Formula; Space group; System; Theory; Remark; Result; measured
tetragonal ZnLa4; I4/mmm; -; r²SCAN; -; "a 3.791 angstrom; lattice parameter c 22.93 angstrom; density 6.260 g cm⁻³; average nearest-neighbor distance ⟨dNN⟩ 3.408 angstrom; average nearest-neighbor distance around La (CN = 12) 3.669 angstrom"; -
trigonal GaGeP; P3m1; -; WC; -; computed E_gap 0.6 eV; -
monoclinic Hf3Sr2O8; C2/m; at 4.5 GPa; G0W0+BSE; -; "lowest direct exciton binding energy 0.902 eV; optical gap (lowest bright exciton) 6.121 eV; real part of the complex refractive index at 589 nm with excitonic effects 1.936"; -
CuGa4AlTe8; P-42m; -; r2SCAN+rVV10+SOC; -; electron effective mass m* 0.33 m0; -
hexagonal BiTiS2; P-6m2; -; r²SCAN; -; formation enthalpy -1.1 eV/atom; -
tetragonal GaRhSr; P4/nmm; -; GGA-PBEsol; -; "a 4.358 angstrom; lattice parameter c 7.327 angstrom; density 6.210 g cm⁻³; average nearest-neighbor distance ⟨dNN⟩ 2.711 angstrom"; -
α-PbO2; Pbcn; +1% uniaxial strain along [100]; HSE; -; atomic volume 13 A^3/atom; unstrained PbO2 (Pbcn): volume = 13.49 Å³/atom (diffraction)
B19 PtV; -; +0.8% uniaxial strain along [010]; MGGAC; -; "DOS near EF (about ±0.2 eV) 1.026 states/eV per atom; average electron speed at the Fermi level 3.195 10⁵ m/s"; -
hexagonal HfScN; P-6m2; -; SevenNet-l3i5 (machine-learned potential); -; formation enthalpy -1.2 eV/atom; -
ScZr3Al2; P-4m2; -; MACE-MPA-0 (machine-learned potential); -; softest optical mode frequency at q = 0 (negative if unstable) 68.50 cm^-1; -
rhombohedral Sr2BN2I; R-3m; -; GGA-PBEsol; without LO-TO splitting; maximum zone-center phonon frequency (no LO-TO splitting) 1722 cm^-1; -
MgV2Br6; C2/m; -; rVV10; not the ground state; atomic volume 26 A^3/atom; -